AlCu4Zn3 in I4/mmm by PBEsol => elastic stiffness constant C33 143.3 GPa, elastic stiffness constant C44 108.5 GPa, ν (Hill average) 0.366, longitudinal sound speed in the polycrystalline material 4.892 km s⁻¹, speed of sound (shear waves, polycrystal) 2.249 km s⁻¹, elastic Debye temperature θD 325.9 K
RbSbSn in R3m by PBEsol => elastic stiffness constant C33 39.54 GPa, elastic stiffness constant C44 13.70 GPa, ν (Hill average) 0.247, longitudinal sound speed in the polycrystalline material 2.969 km s⁻¹, speed of sound (shear waves, polycrystal) 1.720 km s⁻¹, elastic Debye temperature θD 169.0 K
Ba2H3Cl in P-3m1 by LDA => elastic stiffness constant C33 50.37 GPa, elastic stiffness constant C44 22.58 GPa, ν (Hill average) 0.275, longitudinal sound speed in the polycrystalline material 3.862 km s⁻¹, speed of sound (shear waves, polycrystal) 2.151 km s⁻¹, elastic Debye temperature θD 267.5 K
Ag2BGaO4 in I-4 by PBEsol => elastic stiffness constant C33 165.9 GPa, elastic stiffness constant C44 18.45 GPa, ν (Hill average) 0.424, longitudinal sound speed in the polycrystalline material 5.253 km s⁻¹, speed of sound (shear waves, polycrystal) 1.905 km s⁻¹, elastic Debye temperature θD 288.5 K
Mg2GeO4 in P-3m1 by PBEsol => elastic stiffness constant C33 321.7 GPa, elastic stiffness constant C44 62.86 GPa, largest normal-mode wavenumber at the simulation cell's Brillouin-zone center 776.5 cm^-1, ν (Hill average) 0.266, longitudinal sound speed in the polycrystalline material 7.035 km s⁻¹, speed of sound (shear waves, polycrystal) 3.973 km s⁻¹; vs expt.: Mg2GeO4 (Pnma): transverse speed of sound = 4.22 km/s (polycrystal, 98.3% dense, 293 K, ultrasonic); Mg2GeO4 (olivine structure, Pnma): longitudinal speed of sound = 7.4 km/s (polycrystal, bulk density 3.97 g/cm3)
AlSi5Mo2Ru4 in I4/mmm by PBEsol => elastic stiffness constant C33 406.2 GPa, elastic stiffness constant C44 100.8 GPa, ν (Hill average) 0.321, longitudinal sound speed in the polycrystalline material 6.863 km s⁻¹, speed of sound (shear waves, polycrystal) 3.525 km s⁻¹, elastic Debye temperature θD 501.6 K
Ga4ScTa2 in I4/mmm by PBEsol => elastic stiffness constant C33 268.5 GPa, elastic stiffness constant C44 74.17 GPa, ν (Hill average) 0.258, longitudinal sound speed in the polycrystalline material 5.038 km s⁻¹, speed of sound (shear waves, polycrystal) 2.879 km s⁻¹, elastic Debye temperature θD 371.6 K
C6PbSi5 in P-4m2 by GFN1-xTB (tight binding) => elastic stiffness constant C33 289.5 GPa, elastic stiffness constant C44 145.2 GPa, ν (Hill average) 0.236, longitudinal sound speed in the polycrystalline material 8.475 km s⁻¹, speed of sound (shear waves, polycrystal) 4.984 km s⁻¹, elastic Debye temperature θD 716.3 K
Sn3S3Se2Te in R3 by rVV10 => elastic stiffness constant C33 32.03 GPa, elastic stiffness constant C44 8.51 GPa, ν (Hill average) 0.296
AgBa2NNi in P4/mmm by PBEsol => elastic stiffness constant C33 202.7 GPa, elastic stiffness constant C44 21.26 GPa, directionally averaged bare plasma frequency 3.476 eV, Drude ħω_p (ab-plane component) 3.002 eV, Drude plasma frequency for light polarized along c 4.270 eV, ⟨ρλ⟩ (orientational average) 21.13 10⁻¹⁶ Ω m²
Ba2Pt3 in P-3m1 by HISS => elastic stiffness constant C33 29.08 GPa, elastic stiffness constant C44 1.91 GPa, largest normal-mode wavenumber at the simulation cell's Brillouin-zone center 165.2 cm^-1, ν (Hill average) 0.291
HfLaOY2 in P4/mmm by PBEsol => elastic stiffness constant C33 133.3 GPa, elastic stiffness constant C44 53.06 GPa, directionally averaged bare plasma frequency 3.643 eV, Drude ħω_p (ab-plane component) 3.508 eV, Drude plasma frequency for light polarized along c 3.898 eV, ⟨ρλ⟩ (orientational average) 13.51 10⁻¹⁶ Ω m²